First-principles data

1. tetragonal BaWO4: PBE lattice constant a 5.713 Å, lattice parameter c 12.94 Å; vs experiment: a = 5.63, c = 12.73 Å (H0_4 type)
2. TaNb4N5 (space group P-6m2, hexagonal), Bi substituting for Nb (site 1 of 2), doped with 8.33% bismuth: PBEsol lattice constant a 2.953 Å, lattice parameter c 14.47 Å, average nearest-neighbor distance at the 6-coordinate dopant site 2.423 Å, relative change in volume per atom 2.609 %
3. WMoSi4 (space group Imma, orthorhombic), Ge substituting for Si (next to 3 Mo, 5 Si and 2 W), on 1 of 24 sublattice sites: PBEsol lattice constant a 4.528 Å, cell parameter along the b axis 7.833 Å, lattice parameter c 9.053 Å, average nearest-neighbor distance at the 10-coordinate dopant site 2.637 Å, relative change in volume per atom 0.478 %
4. TaNbSSe3 (space group P3m1, trigonal), Lu substituting for Ta, on 1 of 4 sublattice sites: PBE+D3(BJ) lattice constant a 3.445 Å, lattice parameter c 12.07 Å, average nearest-neighbor distance at the 6-coordinate dopant site 2.703 Å, relative change in volume per atom 2.760 %
5. Si2CO2, two-dimensional crystal: PBEsol lattice constant a 2.939 Å, thickness between the outermost atoms 3.849 Å
6. AlBN2 (space group Pmc21): PBEsol lattice constant a 2.817 Å, cell parameter along the b axis 5.015 Å, lattice parameter c 4.559 Å
7. Ge3Si (space group R3m, rhombohedral): r2SCAN lattice constant a 3.966 Å, lattice parameter c 19.43 Å, ρ_calc 4.631 g/cc, avg. NN distance rNN 2.414 Å, smallest separation between two non-hydrogen atoms 2.399 Å
8. Ru: PBE lattice constant a 2.720 Å, lattice parameter c 4.295 Å, ρ_calc 12.20 g/cc, avg. NN distance rNN 2.660 Å, shortest interatomic distance 2.660 Å; vs experiment: a = 2.7, c = 4.27 Å, density 12.2 g/cm³ (hcp, 293 K)
9. SbBN2 (space group P3m1), Se substituting for N (site 2 of 4), 6.25% Se: rev-vdW-DF2 lattice constant a 2.846 Å, average nearest-neighbor distance at the 3-coordinate dopant site 2.796 Å, relative change in volume per atom 5.342 %
10. 3R-AgInO2: PBE lattice constant a 3.337 Å, lattice parameter c 19.10 Å; vs experiment: a = 3.276, c = 18.875 Å (3-layer polytype, powder X-ray diffraction)
11. GaAlInN3 (space group P3m1, trigonal), C substituting for N (next to 3 Ga and 3 In), doped with 8.33% carbon: PBEsol lattice constant a 3.045 Å, lattice parameter c 7.599 Å, average nearest-neighbor distance at the 6-coordinate dopant site 2.206 Å, relative change in volume per atom 0.898 %
12. LiGaS2 (space group I-42d, tetragonal), Br substituting for S, on 1 of 16 sublattice sites: PBE lattice constant a 5.644 Å, lattice parameter c 10.70 Å, average nearest-neighbor distance at the 4-coordinate dopant site 2.623 Å, relative change in volume per atom 2.502 %